crystal  symmetry  lab value  theory  remark  result
hexagonal barium ferrite (BaFe12O19)  P6_3/mmc  ordered moment 4.27 μB (single crystal, for Fe, 4 K, single-crystal neutron diffraction)  RPBE  -  spin magnetic moment μS on the iron atom 3.64 μ_B; spin magnetic moment μS on the oxygen atom 0.41 μ_B
cubic potassium trifluorozincate  -  static permittivity 8.6 (single crystal, infrared reflectivity at room temperature)  r²SCAN  -  low-frequency dielectric constant 8.2
pyrite FeS2  Pa-3  bulk modulus 147.5 GPa (pyrite)  r2SCAN0  -  compression modulus 122 GPa
spinel cadmium chromite  Fd-3m  electronic permittivity 4.6 (cubic spinel, single crystal, infrared reflectivity fit)  revPBE  -  optical permittivity ε_opt 6.04
CdI2-type cobalt dibromide  -  -  RPBE  -  optical permittivity ε_opt 4.44
Ta4AlC3  P63/mmc  highest zone-centre phonon 685 cm⁻¹ (α, highest Raman-active mode, E1g, Raman spectroscopy)  PET-OMAD, harmonic, on a structure that the potential relaxed and DFT didn't  without LO-TO splitting  maximum zone-center phonon frequency (no LO-TO splitting) 700 cm⁻¹
Na3AlF6  P21/c  volume 11.74 Å³/atom (diffraction)  r2SCAN+D3  -  average volume per atom 11.3 Å3/atom
cubic GdPt2  Fd-3m  net moment 2.33 μB/atom (roughly, by magnetic measurements)  PBE0  in its own antiferromagnetic order  total magnetic moment per atom 0.00 μB/atom
orthorhombic Tm2ZnS4  Pnma  -  PBE+D3  -  formation energy per atom -1.76 eV atom⁻¹
cubic Cs2TlAgBr6  Fm-3m  a = 11.08 Å  revPBE+D3  -  lattice constant a 11.196 angstrom
orthorhombic sodium metasilicate (Na2SiO3)  Cmc2_1  -  HSE06  -  calculated Eg (direct) 5.99 eV
hcp Re  P63/mmc  bulk modulus 372 GPa (hcp)  B3LYP  -  compression modulus 364 GPa
orthorhombic BaSn2S5  Pccn  -  r²SCAN  -  E_coh 3.93 eV atom⁻¹
half-Heusler TiPtSn  -  volume 19.48 Å³/atom (diffraction)  PBE  -  average volume per atom 20.1 Å3/atom
tetragonal Zn3P2S8  P-4n2  -  LDA  -  formation energy per atom -0.49 eV atom⁻¹
K3SmAs2S8  C2/c  -  r²SCAN  -  lattice constant a 10.456 angstrom; c-axis lattice parameter 8.907 angstrom; lattice angle β 117.00 degrees